First-principles data

| Compound | Space group | System | experiment | Functional | Remark | Result |
|---|---|---|---|---|---|---|
| triclinic V₂Ta₂C₃ | No. 2 | Nb on the Ta site, substitution level 1/10 | - | PBEsol | - | substitution energy 0.1 eV |
| rhombohedral Ga₂Pt₃Mg₂ | No. 166 | - | - | r²SCAN | - | lattice constant a 4.326 Å; lattice parameter c 21.25 Å |
| Y2FeC2 | C2/m | neutral C vacancy (next to 1 Fe), 30-atom cell | - | r²SCAN | - | maximum atomic displacement in the host lattice 0.213 Å |
| trigonal InSbSSe₂ | No. 156 | atomically thin sheet, 2-layer stack | - | HLE17 | - | me* 0.23 mₑ |
| monoclinic Co₃PdSiGe₃ | No. 8 | - | - | r2SCAN+SOC | - | D(E) averaged from about 0.4 eV below to about 0.4 eV above EF 0.532 states/eV per atom |
| tetragonal FeAgI₄ | No. 82 | Se on the I site, 25% Se-doped | - | PBEsol | not the ground state | cell spin magnetic moment 3.97 μ_B; largest local magnetic moment (spin contribution) 3.084 μ_B |
| orthorhombic AuKRbBr₄ | No. 47 | - | - | vdW-DF3-opt1 | - | cell volume per atom 34 Å³ per atom |
| orthorhombic Pb₃SeTe₂ | No. 59 | (0 1 0)-oriented surface, 9.5 Å slab | - | r²SCAN | - | surface energy γ 0.2 J m-2 |
| orthorhombic Pt₅Zn₃V | No. 44 | - | - | HISS | doubtful: it relaxed to a cell whose proportions differ from the given one's by over 8% | cell volume per atom 14 Å³ per atom |
| tetragonal Ta₅Sb₄ | No. 87 | - | volume = 20.62 Å³/atom (293 K, diffraction) | PET-OMat-S (machine-learned potential) | - | cell volume per atom 21 Å³ per atom |
| cubic Al₁₆Rh₇Ti₆ | No. 225 | neutral Rh-on-Ti antisite, 29-atom supercell, referenced to the pure elements | - | r2SCAN+rVV10 | - | defect formation enthalpy ΔHf -0.1 eV |
| monoclinic ordered CdS₀.₄Se₀.₆ | No. 5 | (1 0 0)-oriented surface, 18.9 Å slab | - | r²SCAN | - | surface energy γ 0.7 J m-2 |